{"compound": "cubic Mg₆TiO₈", "space_group": "Fm-3m", "system": "-0.75% uniaxial strain along [001]", "method": "DFT-LDA", "remark": "without LO-TO splitting", "ω_max(Γ) [cm⁻¹]": 669}
{"compound": "tetragonal Pt₂Cu₅Ni", "space_group": "I4/mmm", "system": "-2% biaxial strain in the (100) plane", "method": "EAM (force field)", "remark": "without LO-TO splitting", "ω_max(Γ) [cm⁻¹]": 302}
{"compound": "monoclinic Au₂CdSnS₃Se", "space_group": "Cm", "method": "DFT (r2SCAN)", "remark": "without LO-TO splitting", "ω_max(Γ) [cm⁻¹]": 358}
{"compound": "Ca2CdSeO6", "space_group": "R3", "system": "on the lattice of Ca2CdTeO6", "method": "DFT (r2SCAN)", "remark": "without LO-TO splitting", "ω_max(Γ) [cm⁻¹]": 637}
{"compound": "lonsdaleite-type tin", "system": "-0.5% biaxial strain in the (0001) plane", "method": "GFN1-xTB (tight binding)", "remark": "without LO-TO splitting", "ω_max(Γ) [cm⁻¹]": 226, "expt.": "Sn (β-Sn, I41/amd): highest zone-centre phonon 126.6 cm⁻¹ (Γ5 mode, zero-pressure value of fit to pressure data, Raman spectroscopy)"}
{"compound": "tetragonal Zr₃FeRh₂", "space_group": "P4/mmm", "method": "PET-OMat-S (machine-learned potential)", "remark": "without LO-TO splitting", "ω_max(Γ) [cm⁻¹]": 203}
{"compound": "Na2LaO6I", "space_group": "R-3", "method": "MACE-MPA-0 (machine-learned potential)", "remark": "without LO-TO splitting", "ω_max(Γ) [cm⁻¹]": 693}
{"compound": "orthorhombic Be₃HgS₄", "space_group": "Cmmm", "method": "PET-OMat-S (machine-learned potential)", "remark": "without LO-TO splitting", "ω_max(Γ) [cm⁻¹]": 427}
{"compound": "CdZnSe2", "space_group": "Pmc21", "method": "hybrid DFT (HSE06)", "remark": "without LO-TO splitting", "ω_max(Γ) [cm⁻¹]": 210}
{"compound": "orthorhombic V₅Ni", "space_group": "Cmmm", "method": "SevenNet-l3i5 (machine-learned potential)", "remark": "without LO-TO splitting", "ω_max(Γ) [cm⁻¹]": 240}
{"compound": "monoclinic BiNbO₄ (bismuth niobate)", "space_group": "C2/c", "system": "+2% biaxial strain in the (001) plane", "method": "DFT (r2SCAN)", "remark": "without LO-TO splitting", "ω_max(Γ) [cm⁻¹]": 776, "expt.": "unstrained BiNbO4 (Pnna): highest zone-centre phonon 894 cm⁻¹ (powder, Raman scattering at room temperature)"}
{"compound": "trigonal Ta₂VSiC₄", "space_group": "P3m1", "method": "MACE-MPA-0 (machine-learned potential)", "remark": "without LO-TO splitting", "ω_max(Γ) [cm⁻¹]": 598}
{"compound": "orthorhombic ScGaAlN₃", "space_group": "Imm2", "method": "PET-OMat-S (machine-learned potential)", "remark": "without LO-TO splitting", "ω_max(Γ) [cm⁻¹]": 622}
{"compound": "tetragonal silver gallium sulfide", "system": "+1.5% biaxial strain in the (110) plane", "method": "PET-OMat-S (machine-learned potential)", "remark": "without LO-TO splitting", "ω_max(Γ) [cm⁻¹]": 325, "expt.": "unstrained AgGaS2 (I-42d): highest zone-centre phonon 368.3 cm⁻¹ (E(TO) mode)"}
{"compound": "Cs4BiAsSb4", "space_group": "Fmm2", "system": "on the lattice of Fr4BiAsSb4", "method": "DFT (r2SCAN)", "remark": "without LO-TO splitting", "ω_max(Γ) [cm⁻¹]": 233}
{"compound": "LuHfSbO6", "space_group": "P312", "method": "r²SCAN+D3(BJ)", "remark": "without LO-TO splitting", "ω_max(Γ) [cm⁻¹]": 684}
{"compound": "pyrite-type PbO2", "space_group": "Pa-3", "system": "+4.5% shear strain between [110] and [001]", "method": "PET-MAD-S 1.6+D3(BJ) (machine-learned potential)", "remark": "without LO-TO splitting", "ω_max(Γ) [cm⁻¹]": 565, "expt.": "unstrained PbO2 (P42/mnm): highest zone-centre phonon 653 cm⁻¹ (Raman)"}
{"compound": "tetragonal Cd₆SeTe₅", "space_group": "P-4m2", "method": "PET-OMat-S (machine-learned potential)", "remark": "without LO-TO splitting", "ω_max(Γ) [cm⁻¹]": 162}
{"compound": "tetragonal Cs₂KMoBrF₅", "space_group": "I4mm", "method": "CHGNet 0.3.0+D3(BJ) (machine-learned potential)", "remark": "without LO-TO splitting", "ω_max(Γ) [cm⁻¹]": 507}
{"compound": "Cu2IrAg", "space_group": "P4/mmm", "method": "DFT (PBEsol)", "remark": "without LO-TO splitting", "ω_max(Γ) [cm⁻¹]": 247}
{"compound": "trigonal TaTi₃S₄Se₄", "space_group": "P3m1", "method": "rVV10", "remark": "without LO-TO splitting", "ω_max(Γ) [cm⁻¹]": 355}
{"compound": "hexagonal CaLa₃", "space_group": "P-6m2", "method": "DFT (PBEsol)", "remark": "without LO-TO splitting", "ω_max(Γ) [cm⁻¹]": 126}
{"compound": "PdTe2", "space_group": "P-3m1", "system": "+1% uniaxial strain along [11-20]", "method": "DFT (r2SCAN)", "remark": "without LO-TO splitting", "ω_max(Γ) [cm⁻¹]": 178}
{"compound": "rhombohedral LaNiAgGa", "space_group": "R3m", "system": "on the lattice of LaNiCuGa", "method": "DFT (PBEsol)", "remark": "without LO-TO splitting", "ω_max(Γ) [cm⁻¹]": 241}